DFT results

cubic SrTiO3 [Pm-3m] / r2SCAN+D4 / lattice constant a 3.899 Å [measured: a = 3.905 Å (cubic perovskite, bulk)]
brannerite-type V2MgO6 / DFT-PBE (remark: it relaxed far from the starting structure) / lattice constant a 10.122 Å / lattice constant c 7.085 Å / cell angle β 96.49 degrees [measured: a = 9.28, b = 3.501, c = 6.731 Å (powder, X-ray diffraction, on the paper's own axes)]
pyrope (Al2Mg3Si3O12) / DFT-PBEsol / computed least direct gap 5.10 eV [measured: band gap 8.7 eV (pyrope, 300 K, normal-incidence specular reflectance)]
GdMnO3 [Pnma] / r2SCAN+rVV10 / spin moment of Gd 6.85 μB / spin moment of Mn 3.27 μB
cesium mercury iodide (Cs2Hg3I8) [Cm, monoclinic] / vdW-DF3-opt2 / computed band gap 1.48 eV
Bi2Ba3TeO9 [P-3c1, trigonal], geometry optimized with r2SCAN / TASK / computed band gap 3.25 eV
inverse spinel Fe2MgO4 [Imma, orthorhombic] / LAK / volume 10.6 Å³ per atom [measured: Fe2MgO4 (P4122): volume 9.98 Å³/atom (diffraction)]
andradite garnet Fe2Ca3Si3O12 / r2SCANh / bulk modulus 159 GPa [measured: bulk modulus 157 GPa (andradite, garnet, single crystal, 298 K, adiabatic, 96 mol% andradite)]